{"compound": "ZrVTe₄", "space_group": "P-3m1, no. 164", "system": "1 + 1 superlattice", "method": "r2SCAN+rVV10", "net moment [μB per atom]": 0.22}
{"compound": "L12 Ni₃Mn", "method": "LDA", "net moment [μB per atom]": 0.96, "experiment": "saturation moment per atom 1.1 μB (Cu3Au type, 0 K, ordered)"}
{"compound": "EuHCl", "space_group": "P4/nmm", "method": "HSEsol", "net moment [μB per atom]": 2.33}
{"compound": "Co₃Ni", "space_group": "P4/mmm, no. 123", "method": "PBEsol", "net moment [μB per atom]": 1.37}
{"compound": "MnRuAs4", "space_group": "P2/m", "method": "PBEsol", "net moment [μB per atom]": 0.17}
{"compound": "TiWSi₂O₈", "space_group": "Pmm2, no. 25", "system": "2 + 2 superlattice", "method": "r2SCAN", "net moment [μB per atom]": 0.01}
{"compound": "BaCrNiAs₂", "space_group": "I-4m2, no. 119", "method": "PBEsol", "net moment [μB per atom]": 0.38}
{"compound": "ZrTiMn₂Co₂", "space_group": "Imm2, no. 44", "system": "1 + 1 superlattice", "method": "LDA (VWN)", "net moment [μB per atom]": 0.19}
{"compound": "Mo₂Ni₃Pt₃", "space_group": "R-3m, no. 166", "system": "1 + 1 superlattice", "method": "r2SCAN", "remark": "doubtful", "net moment [μB per atom]": 0.50}
{"compound": "LaFe₂Sn₂", "space_group": "I4/mmm, no. 139", "method": "PBEsol", "net moment [μB per atom]": 0.99}
{"compound": "Cr₆CoRh", "space_group": "Pm-3, no. 200", "system": "1 + 1 superlattice", "method": "r2SCAN", "net moment [μB per atom]": 0.50}
{"compound": "CoNiCuAl₃", "space_group": "Pmma, no. 51", "system": "2 + 2 superlattice", "method": "PBEsol", "net moment [μB per atom]": 0.02}
{"compound": "CsCl-type NiMn", "method": "PBEsol", "net moment [μB per atom]": 2.15}
{"compound": "PtMn2Ni2", "space_group": "P4/m", "system": "1 + 1 superlattice", "method": "PBEsol+SOC", "net moment [μB per atom]": 1.69}
{"compound": "MoNi₃Cu₄", "space_group": "P-4m2, no. 115", "method": "r2SCAN+rVV10", "net moment [μB per atom]": 0.24}
{"compound": "ZrMnZn₃Cu", "space_group": "R3m, no. 160", "method": "r2SCAN", "net moment [μB per atom]": 0.34}
{"compound": "MnFe", "space_group": "Pm-3m", "method": "OFR2", "net moment [μB per atom]": 1.54}
{"compound": "FeCoRuGe", "space_group": "P3m1", "system": "3 + 3 superlattice", "method": "HISS", "net moment [μB per atom]": 1.26, "experiment": "FeCoRuGe (F-43m): saturation moment per atom 1.25 μB (5 K, isothermal magnetisation)"}
{"compound": "Co₂PdNi₃", "space_group": "P3m1, no. 156", "method": "LDA", "net moment [μB per atom]": 0.92}
{"compound": "NbFeCo₄", "space_group": "F-43m, no. 216", "method": "LDA (VWN)", "net moment [μB per atom]": 1.00}
{"compound": "CoNiPt₂", "space_group": "Pmmm, no. 47", "system": "3 + 3 superlattice", "method": "PBEsol", "net moment [μB per atom]": 0.80}
{"compound": "IrCoGe", "space_group": "P4/nmm", "method": "WC", "net moment [μB per atom]": 0.43}
{"compound": "SrEuCa₂Mg₂P₂As₂", "space_group": "Cm, no. 8", "system": "1 + 1 superlattice", "method": "mBEEF", "net moment [μB per atom]": 0.70}
{"compound": "Ti₂AgAu", "space_group": "Pmm2, no. 25", "system": "1 + 1 superlattice", "method": "AM05", "remark": "doubtful: the result may owe much to the strain of another method's geometry", "net moment [μB per atom]": 0.30}
{"compound": "NiPtAuZn", "space_group": "P4/mmm, no. 123", "system": "1 + 1 superlattice", "method": "r2SCAN", "net moment [μB per atom]": 0.16}
{"compound": "FeCoNi₂", "space_group": "P4/mmm, no. 123", "method": "HSE12s", "net moment [μB per atom]": 1.64}
{"compound": "SrMgCoGa2", "space_group": "P4/mmm", "method": "HSE06", "remark": "doubtful", "net moment [μB per atom]": 0.23}
{"compound": "PuGa₂", "space_group": "P6/mmm, no. 191", "method": "PBEsol+SOC", "net moment [μB per atom]": 1.66}
{"compound": "MnCoFe2", "space_group": "P4/mmm", "system": "4 + 4 superlattice", "method": "r2SCAN", "net moment [μB per atom]": 2.06}
{"compound": "Na2ZnFeF6", "space_group": "C2/m", "system": "1 + 1 superlattice", "method": "WC", "net moment [μB per atom]": 0.40}
{"compound": "NpAl₂", "space_group": "P6/mmm, no. 191", "method": "PBEsol", "net moment [μB per atom]": 1.19, "experiment": "NpAl2 (Fd-3m): saturation moment per atom 0.533 μB (0 K)"}
{"compound": "Mn₁₀FeCo", "space_group": "Cmmm, no. 65", "system": "2 + 2 superlattice", "method": "PBEsol", "remark": "doubtful", "net moment [μB per atom]": 0.02}